First-principles data

- AlBAs2 (space group P-4m2), (001) in-plane biaxial strain of +0.5%: GGA-PBEsol lowest ω_opt(Γ) (< 0 if imaginary) 116.8 cm⁻¹, lattice thermal conductivity (κxx + κyy + κzz)/3 at 300 K 73.55 W/(m K), phonon thermal conductivity κph in the plane normal to c at 300 K 78.32 W/(m K), lattice thermal conductivity parallel to c (300 K) 64.02 W/(m K), mean κ_lat of the monoisotopic crystal at T = 300 K 74.62 W/(m K)
- copper iridium sulfide CuIrS2 (space group P21/m): evGW0@r2SCAN calculated band gap 1.60 eV
- thortveitite (Sc2Si2O7) (space group C2/m), at 12 GPa: PET-MAD-S 1.6+D3(BJ) (machine-learned potential) atomic volume 10.7 Å³ per atom [experiment: Sc2Si2O7 (C2/m) at ambient pressure: volume = 11.47 Å³/atom (diffraction)]
- Mg8SeSTe6 (space group Pm), +2% axial strain along [010] at fixed cross-section: GGA-PBEsol energy difference ΔE with respect to the unstrained lattice 2.162 meV atom⁻¹, uniaxial stress σ (positive in tension) 1.112 GPa
- calcium platinum gold phosphide Ca2PtAuP2 (space group P-6m2), +4.5% (001) biaxial strain, out-of-plane dimension fixed: GGA-PBEsol (remark: without LO-TO splitting) highest-frequency Γ mode without LO–TO splitting 270 cm⁻¹
- wolframite-type ScNbO4 (space group P2/c): revTPSS calculated band gap 3.60 eV [experiment: band gap = 4.8 eV (monoclinic wolframite-type, powder, UV-vis diffuse reflectance)]
- AuZn5 intermetallic (space group P-62m): HSE06 lowest ω_opt(Γ) (< 0 if imaginary) 86.17 cm⁻¹
- Pb4S3O5 (space group P1): LDA density of states N(E) averaged over approximately EF ± 0.4 eV 0.381 states/eV per atom
- TaPt8 (space group I4/mmm), -1.6% uniaxial strain along [100]: GGA-PBEsol atomic volume 15.1 Å³ per atom
- SnSc4S7 (space group P-3m1): r2SCAN+rVV10 E_form -1.91 eV atom⁻¹
- roquesite (copper indium sulfide), (001) in-plane biaxial strain of +2%: r²SCAN lowest ω_opt(Γ) (< 0 if imaginary) 71.63 cm⁻¹
- Zn2As3Br (space group C2/c): PET-MAD-S 1.6+D3(BJ) (machine-learned potential) atomic volume 22.2 Å³ per atom
- Rb2PdAsP (space group P21/m): r²SCAN lowest ω_opt(Γ) (< 0 if imaginary) 47.91 cm⁻¹
- strontium platinum arsenide SrPt2As2 (space group I4/mmm): GGA-PBEsol elastic stiffness c33 157.5 GPa, elastic stiffness c44 28.92 GPa, ħω_p (directional average) 4.772 eV, ab-plane unscreened plasma frequency 5.259 eV, mean ρ0 × λ over crystal directions 15.35 10⁻¹⁶ Ω m², in-plane ρλ product 13.09 10⁻¹⁶ Ω m²
- HfTiNiSi3 (space group Amm2): LDA atomic volume 14.3 Å³ per atom
- potassium zirconium fluoride KZrF5 (space group Immm): r2SCAN+D3(BJ)-ATM (remark: without LO-TO splitting) highest-frequency Γ mode without LO–TO splitting 601 cm⁻¹
- Be2Zn4S2TeSe3 (space group C2): GGA-PBEsol atomic volume 20.2 Å³ per atom
- In4GaAsSb4 (space group R3m), under 1.5 GPa pressure: r²SCAN atomic volume 31.6 Å³ per atom
- LaAgMgCd4 intermetallic (space group P4/mmm): LDA (VWN) density of states N(E) averaged over approximately EF ± 0.2 eV 0.754 states/eV per atom
- strontium palladium ruthenium germanide SrPdRuGe2 (space group I-4m2): GAM density of states N(E) averaged over approximately EF ± 0.2 eV 0.446 states/eV per atom
- Nb6Cu3Ag (space group Amm2), -0.75% biaxial strain in the (010) plane: PET-OMat-S (machine-learned potential) energy difference ΔE with respect to the unstrained lattice 1.540 meV atom⁻¹, average in-plane stress (tensile positive) -1.998 GPa
- NaAgTe (space group Cmme): PBEsol+D3(BJ) (remark: doubtful: it relaxed to a cell whose proportions differ from the given one's by over 8%) calculated direct band gap 1.583 eV
- HfTeH2 (space group R3m): mBEEF calculated direct band gap 1.007 eV
- rubidium platinum fluoride RbPtF6 (space group R-3m): r2SCAN+D3(BJ)+SOC (remark: doubtful: the cell's symmetry or starting geometry may have kept it from a lower structure) atomic volume 15.9 Å³ per atom
- tantalum nickel silicide TaNiSi (space group F-43m): r²SCAN density of states N(E) averaged over approximately EF ± 0.2 eV 0.696 states/eV per atom, mean magnitude of the group velocity on the Fermi surface 4.000 10⁵ m/s, ħω_p (directional average) 4.714 eV, mean ρ0 × λ over crystal directions 9.525 10⁻¹⁶ Ω m²
- Hf2TaTiN2 (space group Amm2), on the lattice of Hf2ZrTiN2: GGA-PBEsol density of states N(E) averaged over approximately EF ± 0.2 eV 0.425 states/eV per atom, ħω_p (directional average) 3.772 eV, mean ρ0 × λ over crystal directions 15.81 10⁻¹⁶ Ω m²
- Hf2ZrIn3 (space group Cmmm): GGA-PBEsol density of states N(E) averaged over approximately EF ± 0.2 eV 0.640 states/eV per atom, isotropic shear modulus μ (Hill approximation) 56.63 GPa, Hill-averaged Young's modulus 144.5 GPa, Poisson's ratio from the Hill-averaged bulk and shear moduli 0.276, aggregate compressional wave velocity VP 4.178 km/s, polycrystalline transverse sound velocity 2.326 km/s
- zinc telluride (space group R-3m): rev-vdW-DF2 atomic volume 28.1 Å³ per atom [experiment: ZnTe (F-43m): volume = 28.22 Å³/atom (diffraction)]
- gold germanide Au5Ge (space group C2/m): r²SCAN atomic volume 17.7 Å³ per atom
- ruthenium sesquisilicide (space group I4/mmm): PBEsol+DMFT largest paramagnetic-state d-shell local moment at long times 0.243 μ_B, largest equal-time local magnetic moment of any d shell 1.438 μ_B, mass enhancement factor 1.331
- bismuth monotelluride (space group Fm-3m): HSE06 density of states N(E) averaged over approximately EF ± 0.2 eV 0.743 states/eV per atom, mean magnitude of the group velocity on the Fermi surface 12.97 10⁵ m/s
- TiZrCN (space group R3m), at the lattice parameters of HfZrCN: HSE06 calculated band gap 0.00 eV